DFT results

formula & space group & case & method & remark & result & observed \\
\hline
monoclinic HfO2 & P21/c & F on O's site next to interstitial F, charge +1, spin 1/2, on the O site with 3 Hf at a mean 2.08 Å, about C1 symmetry, nucleus: Hf with 6 O at 2.04 to 2.22 Å and 2 F at 2.22 to 2.43 Å, 2.21 Å from the atom with the most spin & r2SCAN on HSE06 geometries & a lower, rearranged state exists & net spin on the atom (in its Voronoi cell) -0.003 electrons & - \\
thermal ALD of Ru on Ru(0001) from Ru(C6H6)(tmm), then NH3, then H2 & - & doses: 10 Pa for 2 s then 100 Pa for 10 s then 100 Pa for 10 s, with 5 s purges, tmm: trimethylenemethane & a mean-field microkinetic model on rev-vdW-DF2 (worse than guessing on published processes) & this model missed its lab check; the model has no sink for the precursor's carbon, so any that stays limits growth; self-limited growth, with solid C favoured & net Ru growth per cycle (300 °C) 1.2 atoms/nm²; net Ru growth per cycle (400 °C) 2.0 atoms/nm² & - \\
the gas-phase dissociative ionization e⁻ + PbF4 → PbF3⁺ + F + 2 e⁻ & - & - & B2GP-PLYP-D3(BJ)//ωB97X-D3(BJ) & not checked against measurements & thermochemical threshold energy at 0 K 13.88 eV & - \\
otherwise H-covered Si(001)-2×1 & - & band of the bend of SiH bonded to Cl and two Si (the lower in wavenumber of 2 such; one mode per cell) at the reacting site before the step Cl* + H* → HCl(g) (with one atom from each of two neighbouring top atoms that aren't dimerised (SiH-Cl and GeH-H); each site atom also has an outer H), 2.4 nm² cell & PBEsol & - & harmonic wavenumber 611 cm-1 & - \\
C6H5N3 binding to [Cu(H2O)6]²⁺ in water (giving [Cu(C6H5N3)(H2O)5]²⁺ + H2O) & - & ligand, in any protonation state: benzotriazole & r2SCAN-D4/SMD//B3LYP-D4 with 12 explicit outer waters & the same calculation in ωB97M-V/SMD missed its lab check; the method's mean absolute error on like measurements is 1.9 log units & log10 of the binding constant at 25 °C 1.5 & - \\
C2H4_ad → 2 CH2_ad on Co/Si-terminated CoSi(100) & - & - & RPBE//rev-vdW-DF2 & - & activation barrier from the adsorbed reactant 1.17 eV; energy of the transition state relative to the gas-phase reactant 0.48 eV & - \\
amorphous Si3N4 with surface densities of 4.3 NH2 and 4.3 NH per nm² & - & reaction N-H* + RuCpEt(CO)2 → N-RuEt(CO)2* + CpH (RuCpEt(CO)2 = dicarbonyl(cyclopentadienyl)(ethyl)ruthenium) at a full inhibitor layer of acetic acid (bound by AcOH + NH2* → C2H3O2* + NH3; 4.3 per nm²), 1.16 nm² cell & HSE06-D3(BJ)//r2SCAN+rVV10 & not checked against measurements; its edge-sharing tetrahedra may be unusually reactive; one patch of a glass that a learned potential made; the slab has a lower form & transition-state energy (relative to the separated reactants) 2.15 eV; activation barrier (from the adsorbed state) 2.98 eV; shift of the transition-state energy by the inhibitor (inhibited less uninhibited surface, each at its best site) 1.34 eV; reaction energy (from the separated reactants to the adsorbed products) 1.29 eV; reaction energy (from the separated reactants to the separated products) 1.57 eV & - \\
reaction Ni(iPr-amd)2* + H* → Ni(iPr-amd)* + HiPr-amd* on Ni/Si-terminated NiSi(111) & - & HiPr-amd: N,N'-diisopropylacetamidine, iPr-amd: N,N'-diisopropylacetamidinate & RPBE//rev-vdW-DF2 & the path may rise further; the barrier may be far too high, as the path may not begin at the reactant's lowest pose; only an estimate, as no saddle converged & activation barrier from the separately adsorbed reactants 1.86 eV & - \\
NdGaO3 with the ilmenite structure & - & stress-free & HSE06 on r2SCAN+rVV10 geometries & not checked against measurements; the ilmenite-type cell's phonons weren't tested & energy relative to the perovskite phase 902.9 meV per formula unit & - \\
LiCu2Ge (lithium copper germanide) & Fm-3m & averaged over orientations, single crystal with fully diffuse surfaces & r2SCAN + a Boltzmann size-effect model & not checked against measurements; its bulk resistivity comes from a calculation that missed its lab check & square-wire resistivity at 295 K (5 nm wide) 25.3 μΩ cm; square-wire resistivity at 295 K (10 nm wide) 16.2 μΩ cm; square-wire resistivity at 295 K (20 nm wide) 11.5 μΩ cm; square-wire resistivity at 295 K (50 nm wide) 8.75 μΩ cm & - \\
the gas-phase dissociative ionization e⁻ + RuH2F2 → RuH2F⁺ (rearranged) + F + 2 e⁻ & - & - & PBE0-D3(BJ)//ωB97X-D3(BJ) & not checked against measurements & thermochemical threshold energy at 0 K 13.09 eV & - \\
4H-SiC:N (P63mc, [N] = 3.0×10²¹ cm⁻³, 6.25% of C sites) & - & periodic array of neutral dopants, site beside 4 Si (quasi-cubic), at the undoped r2SCAN lattice, site symmetry 3m, no spin-orbit coupling & HSE06 on r2SCAN geometries & not checked against measurements; another form is close in energy, and other methods may prefer it & Fermi level above the conduction band edge (undoped host with as many electrons in rigid bands) 0.547 eV; density of states at the Fermi level (undoped host with as many electrons in rigid bands) 1.1e+22 per eV per cm³ & - \\
the gas-phase ion-pair formation e⁻ + AlMe2(Me-amd) → AlMe2⁺ + Me-amd⁻ + e⁻ & - & Me-amd: N,N'-dimethylacetamidinato & ωB97M-V//ωB97X-D3(BJ) & not checked against measurements & thermochemical threshold energy at 0 K 9.52 eV & - \\
adsorbed WCl2 + adsorbed H → adsorbed WCl + adsorbed HCl on Si-terminated tetragonal WSi2(112) & - & - & RPBE//rev-vdW-DF2 & this method puts whole depositions too far uphill & reaction energy (each species adsorbed separately) 1.28 eV & - \\
Ga-doped, O-deficient tetragonal ZrO2 (P42/nmc) with Ga on 6.25% of cation sites and compensating vacancies on 1.56% of O sites & - & clamped to the polar phase's (001) plane at -3% biaxial strain, in its own lowest orientation, one quasi-random Zr30Ga2O63 cell & PBEsol & the same calculation in r2SCAN+rVV10 missed its lab check & mean static permittivity (at fixed strain) 38.3; static permittivity normal to the film (at fixed strain, with its fourfold axis along the film's normal) 19.6; lowest principal static permittivity (at fixed strain) 19.6; middle principal static permittivity (at fixed strain) 42.5; highest principal static permittivity (at fixed strain) 52.7 & - \\
β-Ga2O3 & C2/m & Fe on Ga's site, octahedral Ga site, neutral, 5 unpaired electrons, 1e20 defects/cm³, averaged over directions & HSE06 (partly with r2SCAN force constants) + T-matrix and Boltzmann transport & the same calculation in r2SCAN missed its lab check; leaves out scattering by the defect's spin or reorientation; the change in the bonds probably reaches beyond the atoms calculated & lattice thermal conductivity at 200 K 27.2 W/(m K); lattice thermal conductivity at 400 K 11.6 W/(m K); lattice thermal conductivity at 600 K 7.50 W/(m K) & - \\
a-C:H network whose H atomic fraction is 36% (represented by C96H54) & - & reaction C=C + H2O → C(OH)-CH of one molecule with one C=C bond, at one 1.34 Å bond picked as typical, with the attacked C bonded to 1 H and 2 C, and the double bond's other C to 1 H and 2 C at angles of 119° and 121° to the bond, with the molecule beside it, before it reacts & r2SCAN+rVV10 & the glass is a bond-switching model & Bader charge of the attacked C 0.05 e; Bader charge of the double bond's other C -0.17 e; Bader charge of the molecule's O -1.27 e; Bader charge of the transferred H 0.61 e & - \\
layer of adsorbed C2H5C5H4 on a Mo(110) slab & - & 1.75 nm² cell & RPBE//rev-vdW-DF2 & not checked against measurements & mean formation energy per adsorbate (4.0 per nm², against CH4(g) and H2(g)) 8.39 eV & - \\
B-tantalum pentoxide & - & Si on the O site, on the 4e site with 2 Ta neighbours at a mean 1.91 Å, with the pure elements as reservoirs & r2SCAN with HSE06 band edges & a lower state may be missing; an unsure finite-size correction; not checked against measurements & formation energy with Fermi level in mid gap -1.48 eV; most stable charge with Fermi level in mid gap 6 e & - \\
the reaction cyclo[CCCHCHCH]* → CCHCHCHC* on Al/Rh-terminated RhAl(110) & - & - & harmonic transition-state theory on RPBE//rev-vdW-DF2 & - & log10 of the forward rate constant in s⁻¹ (200 °C) 3.5; log10 of the forward rate constant in s⁻¹ (300 °C) 5.2; log10 of the forward rate constant in s⁻¹ (400 °C) 6.4; log10 of the backward rate constant in s⁻¹ (300 °C) 8.1 & - \\
a-InGaZnO (In:Ga:Zn = 2:1:1) & - & In atom (bonded to 6 O at 2.16 to 2.26 Å), defect-free, quenched sample 2 & LAK on r2SCAN geometries & such values missed their lab check, which had only other elements; a learned potential made the glass & quadrupole coupling C_Q of ¹¹⁵In 72 MHz & - \\
silicon carbide (SiC) & F-43m & C knock-on, bonded to 4 Si, 184-atom cell at 0 K, kicked along [-0.08 -1 -0.75], 33° from pointing at a bonded neighbour, on a line that passes 0.5 Å from the C atom 3.0 Å ahead & r2SCAN molecular dynamics & not checked against measurements & energy stored in the relaxed damage (after a recoil of 29.7 eV) 6.41 eV; energy stored in the relaxed damage (after a recoil of 35.7 eV) 11.71 eV & - \\
OH-covered Cu2O(100) (5.6 bridging OH per nm²), a model for native Cu oxide & - & reaction C6H6N* + H2 → aniline + H* at a full inhibitor layer of aniline (bound by aniline + OH* → C6H6N* + H2O; 4.2 per nm²), 1.43 nm² cell & r2SCAN+rVV10 & this method missed its lab check on layers' densities and losses; a higher saddle may lie on the way; a lower path may exist & transition-state energy (relative to the separated reactants) 1.54 eV; largest barrier from a minimum on the path itself 1.49 eV & - \\
intermetallic Pt2Ga3 & P-3m1 & r2SCAN structure & LAK + Boltzmann transport with a constant relaxation time & the same calculation in r2SCAN missed its lab check on Hall coefficients for a constant mean free path & ordinary weak-field Hall coefficient at 295 K (negative if electron-like) (field along a) 4.58 ×10⁻¹⁰ m³/C; ordinary weak-field Hall coefficient at 295 K (negative if electron-like) (field along c) 4.88 ×10⁻¹⁰ m³/C; ordinary weak-field Hall coefficient at 295 K (negative if electron-like) (averaged over directions) 4.68 ×10⁻¹⁰ m³/C & - \\
gaseous HfCl2(OH)2 & - & name: dichlorodihydroxohafnium & ωB97M-V without VV10//ωB97X-D3(BJ) & not checked against measurements & mean static electronic polarizability 11.0 Å³ & - \\
clean (001) surface of C54-type TiSi2 & - & MoCl5 adsorbed on a full inhibitor layer of butanethiol (bound by BuSH → C4H9S* + H*; 5.1 per nm²), 1.57 nm² cell, gas at 10 Pa & transition-state theory on rev-vdW-DF2//r2SCAN+rVV10 & not checked against measurements; each molecule is taken to wait as the bound ion; the adsorbed precursor is ionized, so this holds only at about one per cell; the slab has a lower form; with estimated vibrations & log10 of the equilibrium fractional coverage by the intact molecule, ignoring reactions (400 °C) -4.3 & - \\
SiMe4 adsorbed on bare monoclinic ZrO2(-111) & - & coverage 0.75 per nm², intact & rev-vdW-DF2//r2SCAN+rVV10 & not checked against measurements & adsorption energy (negative if bound) -0.52 eV & - \\
amorphous InGaZnO4 with a low mass density of 4.75 g cm⁻³ & - & Ga atom (with a share of the trapped electrons; neighbours O at 1.89, 1.90 and 1.91 Å; nearest metal Zn at 2.49 Å; 3.44 Å from the defect) at interstitial H (charge -1; as a hydroxyl; nearest metals In at 2.5 Å, Zn at 2.6 Å, In at 2.8 Å, Zn at 2.8 Å and Zn at 2.8 Å) & r²SCAN & such values missed their lab check; a learned potential made the glass; metals trap two of the electrons, and in HSE06 such forms are almost never as stable as charge +1; includes a lasting rearrangement of the glass & quadrupole coupling C_Q of ⁷¹Ga 24.7 MHz; field-gradient asymmetry η 0.39 & - \\
a-InGaZnO (In:Ga:Zn = 4:2:3) & - & O atom (bonded to 4 In; 2.43 Å from the defect) at an O vacancy holding one H (charge -1; as H on metal; the missing O was bonded to 3 In; nearest metals In at 1.4 Å, In at 2.1 Å, In at 2.3 Å, Zn at 2.9 Å and Zn at 3.3 Å) & r²SCAN & such values missed their lab check; a learned potential made the glass; it may ionize in a larger cell; metals trap two of the electrons, and in HSE06 such forms are almost never as stable as charge +1 & quadrupole coupling C_Q of ¹⁷O 3.49 MHz; field-gradient asymmetry η 0.73 & - \\
Ga-site-doped GaAs (F-43m) with 6.9×10²⁰ C atoms per cm³ (3.12% of that sublattice) & - & periodic array of neutral dopants, at the undoped r2SCAN lattice, no spin-orbit coupling & TASK on r2SCAN geometries & not checked against measurements; one dopant per cell can't show mixed charge states & number of free carriers per dopant in the host's bands 0.00 & - \\
barium monogermanide (BaGe) & Cmcm & axes c < a < b & RPBE & - & lattice constant a 5.124 Å; lattice constant b 12.386 Å; lattice constant c 4.418 Å & a = 5.057, b = 11.942, c = 4.299 Å (on the paper's own axes) \\
gas-phase GeHCl2 fragmenting into GeCl2 and atomic hydrogen & - & - & PBE0-D3(BJ)//ωB97X-D3(BJ) & not checked against measurements & bond dissociation energy at 0 K 1.30 eV & - \\